r2SCAN+rVV10 run on GdO₂H (P6₃mc, No. 186) finished: largest site-resolved magnetic moment = 6.86 Bohr magnetons, net magnetization = 0.00 T, energy gain of the FM state over the most stable alternative spin configuration = -1 meV per magnetic atom
r²SCAN run on CaAl2SiO6 (C2) finished: density = 3.44 g/cc, decomposition energy (negative if stable) = 20 meV atom⁻¹, cohesion energy = 6.39 eV atom⁻¹ [observed: CaAl2SiO6 (kushiroite, C2/c): density 3.4 g/cm³]
GGA-PBE run on SnRhTm (P6̄2m, No. 189) finished: volume = 20.7 Å^3/atom [observed: volume 20.17 Å³/atom (diffraction)]
r2SCAN+U run on V₂Ag₃F₁₄ (C2/m, No. 12) finished: formation energy from the elements = -2.23 eV atom⁻¹
HSE run on AuAgBr₃Cl (Cc, No. 9) finished: theoretical VBM–CBM gap = 1.42 eV
r²SCAN run on Os₃Hf₄Si (Im3̄m, No. 229) finished: formation energy from the elements = -0.56 eV atom⁻¹
r²SCAN run on NaAsTe₂ (C2/c, No. 15) finished: volume = 31.6 Å^3/atom
r²SCAN run on Ru₃Pa₂Ge (R3̄m, No. 166) finished: volume = 17.5 Å^3/atom